First-principles data

## InBAl2N4 (No. 111)
PW91 results
volume: 10 Å³/atom

## B20 RuGe (P213), -2% uniaxial strain along [110]
PET-MAD-S 1.6 (machine-learned potential) results
volume: 14 Å³/atom

## Sc3NiSi3 (C2/m), -4.5% biaxial strain in the (001) plane
WC results
density of states within about 0.4 eV of the Fermi level: 0.600 states/eV per atom

## Cs2AuInBr6 (No. 123)
SevenNet-l3i5 (machine-learned potential) results
volume: 36 Å³/atom

## Pb2TiSnO6 (No. 107)
DFT-PBEsol results
remark: without LO-TO splitting
highest zone-center phonon frequency: 780 cm-1

## SnSi4Ge5 (I-4m2), +3% biaxial strain in the (001) plane, other dimensions held
DFT-HSE06 results
theoretical band gap: 0.7 eV

## cubic perovskite SrFeO3 (No. 221), magnetic ordering: ferromagnetic
revTPSS results
net magnetic moment: 0.7 μB/atom
experiment: SrFeO3 (Pm-3m): saturation moment per atom = 0.7 μB (in a saturating field, 4 K, pulsed-field magnetization along [111])

## Pr6Mn23Bi (No. 225)
DFT-PBE results
formation energy: 0.3 eV/atom

## TiGeO4 (No. 115), at 4 GPa
SevenNet-0 (machine-learned potential) results
volume: 10 Å³/atom

## Ti3Co3Ge2Si (P-62m), -3% biaxial strain in the (0001) plane
DFT-PBEsol results
lattice constant a: 5.896 Å
lattice constant c: 3.769 Å
density: 7.227 g/cm³
mean distance to the nearest neighbour: 2.398 Å
shortest distance from Ti to its first shell of neighbours: 2.567 Å
longest distance from Ti to its first shell of neighbours: 3.018 Å

## In2Ga2P3As (No. 25), +1% strain applied along the [100] axis
PBE+D3 results
theoretical smallest direct gap: 0.656 eV

## KLiBi2O6 (R3)
DFT-PBEsol results
volume: 14 Å³/atom

## Suzuki-type Li6MgCl8 (Fm-3m)
PBE0 results
theoretical band gap: 8.3 eV

## Ge2SiN4 (I-42d), +1% biaxial strain in the (001) plane
HSE06@PBE results
theoretical band gap: 3.9 eV

## CrN (No. 139)
DFT (LDA) results
largest spin moment on one atom: 1.556 μB
experiment: CrN (orthorhombic, Pnma): ordered moment = 2.4 μB (for Cr)

## CoPS4, sheet
DFT-PBEsol results
electron affinity: 4.9 eV